Simulation summary

According to LAK, B2 AgMg (Pm-3m, no. 221) has a computed band gap of 0.00 eV. In experiments on it, the band gap is 0 eV (metallic, no gap).
According to DFT-PBEsol, ZnBeS2 (P3m1, no. 156) (-3% (0001) biaxial strain) has a bulk modulus of 101 GPa.
According to DFT-PBE, CsCl-type OsTi has a density of states within about 0.2 eV of the Fermi level of 0.191 states/eV per atom and a mean Fermi velocity of 7.427 10⁵ m/s.
According to DFT-PBEsol, PtMo2W (P4/mmm, no. 123) has a lattice constant a of 3.913 Å, a lattice constant c of 3.970 Å, a density of 15.59 g/cm³ and a mean distance to the nearest neighbour of 2.767 Å.
According to DFT-PBEsol, TaHf2C2N (P-3m1, no. 164) (remark: without LO-TO splitting) has a top optical phonon of 654 cm-1.
According to DFT-PBEsol, delta-tungsten monocarbide (remark: without LO-TO splitting) has a top optical phonon of 620 cm-1.
According to DFT (LDA), PdBe5 (F-43m, no. 216) has a bulk modulus of 163 GPa.
At the revPBE level, B11 TiAg (P4/nmm) (-1.5% biaxial strain in the (001) plane) shows a volume of 17.8 Å³/atom. In experiments on unstrained TiAg (P4/mmm), the volume is 17.17 Å³/atom (diffraction).